| crystal | space group | system | method | remark | result | experimental value |
|---|---|---|---|---|---|---|
| Mn-Au-Al compound Mn2AuAl | No. 47 | - | GGA-PBEsol | - | magnetic moment 1.49 μ_B/atom | - |
| gallium aluminum antimonide (Ga2AlSb3) | No. 44 | - | MACE-MPA-0 (machine-learned potential) | - | ΔHf -0.17 eV/atom | - |
| cadmium zinc sulfide (CdZn7S8) | No. 156 | lithium at the cadmium position, on 1 of 4 sublattice sites | r²SCAN+D3(BJ)-ATM | doubtful: it includes the strain energy of another functional's geometry | substitution energy E_sub -0.16 eV | - |
| magnesium zinc cadmium oxide (Mg2ZnCd3O6) | No. 8 | - | LAK | doubtful | directional harmonic mean hole mass ⟨1/mh*⟩⁻¹ 0.741 m₀ | - |
| In3GaSe3S | Pm | sheet, 1 layer | r²SCAN+rVV10 | doubtful | directional harmonic mean hole mass ⟨1/mh*⟩⁻¹ 6.682 m₀ | - |
| Al1 Ga7 P7 Sb1 | No. 8 | - | GGA-PBE | - | directional harmonic mean hole mass ⟨1/mh*⟩⁻¹ 0.233 m₀; mixing enthalpy with respect to Cm Ga8P7Sb and Cm Al8P7Sb 4.052 meV atom⁻¹ | - |
| loellingite iron diarsenide | - | - | GGA-PBEsol | - | cell parameter a 5.258 Å; b 5.924 Å; length of lattice vector c 2.848 Å | a = 5.301, b = 5.986, c = 2.882 Å (diffraction, on the paper's own axes) |
| Mg5ZnAl4N8 | P1 | - | GGA-PBEsol | doubtful: the cell and its end members may not have kept one structure | mixing enthalpy with respect to C2/c Mg3Al2N4 and C2/c Zn3Al2N4 11.75 meV atom⁻¹ | - |
| K5CuSb2 | R-3m | S substituting for Sb, under +1.2% of biaxial strain in the (0001) plane (on the ordered crystal's own axes), 1 in 8 | GGA-PBEsol | - | calculated largest eigenvalue gap in the neighborhood of the Fermi level 0.615 eV; calculated E_LUMO − E_HOMO 0.000 eV | - |
| BPS3O | P1 | - | MACE-MPA-0 (machine-learned potential) | - | ΔHf -0.69 eV/atom | - |
| CsRbK2Nb4O12 | I4/mmm | - | PBE0 | - | calculated bandgap 3.39 eV | - |
| InGaTe2 | - | sheet | GGA-PBE | doubtful | ionization potential 5.18 eV | - |
| K4BePAs | R3m | (11-20) surface, 8.5 Å film | HSE | - | ionization potential 2.95 eV | - |
| Ag-Cu-Ni-Sn compound AgCuNiSn | No. 216 | (110) surface plane, 8.7 Å slab | GGA-PBEsol | - | E_surf 1.00 J m⁻² | - |
| Ti-Mo compound TiMo6 | No. 2 | neutral interstitial carbon, in the titanium-rich limit, using a cell of 28 atoms | r²SCAN+D3(BJ)-ATM | doubtful: it includes the strain energy of another functional's geometry | defect formation energy 0.62 eV | - |
| Ga4 S5 Se2 Te1 Tl4 | No. 6 | - | GGA-PBEsol | doubtful: the cell and its end members may not have kept one structure | mixing enthalpy with respect to Pma2 Tl2Ga2SeTe3 and Pma2 Tl2Ga2SeS3 8.964 meV atom⁻¹ | - |
| (0001)-oriented As2 Mo2 O1 surface | No. 166 | 12.6 Å slab | GGA-PBE | doubtful: it includes the strain energy of another functional's geometry | E_surf 0.46 J m⁻² | - |
| Al1 B1 N2 | No. 115 | neutral missing boron atom, supercell of 64 atoms | WC | - | total magnetization of the cell 3 μB; maximum local spin moment 0.517 μB | - |
| CsRbPdCl6 | F-43m | - | PET-MAD-S 1.6 (machine-learned potential) | - | elastic Debye temperature θD 155.6 K | - |
| Y2Te5 | P21/m | - | LDA | - | N(E) within ~0.4 eV of EF 0.229 states/eV per atom | - |
| lithium metagallate | No. 123 | - | GGA-PBE | - | cell parameter a 2.999 Å; length of lattice vector c 3.848 Å; ρ_calc 5.213 g/cm3; mean nearest-neighbor separation 1.924 Å; smallest interatomic separation 1.924 Å | LiGaO2 (orthorhombic, point group mm2, Pna21): density 4.187 g/cm³ (single crystal) |
| hafnium titanium carbide (HfTiC) | No. 160 | (11-20) surface plane, 7.9 Å slab | GGA-PBEsol | - | E_surf 3.02 J m⁻² | - |
| strontium cobalt phosphide (SrCo2P2) | No. 139 | (101) surface plane, 10.6 Å slab | GGA-PBEsol | - | mean nearest-neighbor separation 2.331 Å; film thickness (nucleus to nucleus) 9.585 Å; smallest interatomic separation 2.090 Å | - |
| Ge2 S1 Se1 | No. 11 | - | rev-vdW-DF2 | - | cell volume per atom 22.2 Å³ per atom | - |